Simulation summary

crystal; space group; method; result; lab value
BiMg2O4; C2/m; HSE06 hybrid DFT; "ω_max(Γ) in HSE06 without LO-TO splitting 600 1/cm; maximum IR mode intensity calculated with HSE06 1136 km/mol per formula unit; total IR intensity per unit volume (HSE06) 54.74 km/mol per Å³; HSE06-calculated ratio of the strongest infrared line's strength to the summed strength of all lines 23 %; ν (strongest IR line, HSE06) 228 1/cm"; -
Sr2La2Cr3SbO12; No. 12; HSE06 hybrid DFT; "ω_max(Γ) in HSE06 without LO-TO splitting 793 1/cm; maximum IR mode intensity calculated with HSE06 1919 km/mol per formula unit; total IR intensity per unit volume (HSE06) 76.94 km/mol per Å³; HSE06-calculated ratio of the strongest infrared line's strength to the summed strength of all lines 10 %"; -
Sr2NiWO6; I4/m; HSE06 hybrid DFT; "ω_max(Γ) in HSE06 without LO-TO splitting 872 1/cm; maximum IR mode intensity calculated with HSE06 2788 km/mol per formula unit; total IR intensity per unit volume (HSE06) 82.93 km/mol per Å³; HSE06-calculated ratio of the strongest infrared line's strength to the summed strength of all lines 27 %"; highest zone-centre phonon 850 cm⁻¹ (powder, Raman)
CuZn2AlTe4; No. 121; HSE06 hybrid DFT; "ω_max(Γ) in HSE06 without LO-TO splitting 309 1/cm; HSE06 Raman efficiency of the most intense line between 150 and 450 cm⁻¹ 167.5 10⁻⁹ per cm and steradian; total Raman scattering efficiency in the 150–450 cm⁻¹ range (HSE06, LO modes excluded) 229.6 10⁻⁹ per cm and steradian; integrated intensity of the strongest Raman peak between 150 and 450 cm⁻¹ relative to the whole spectrum (HSE06) 11 %; wavenumber of the most intense Raman band in the 150–450 cm⁻¹ region at the HSE06 level 154 1/cm"; -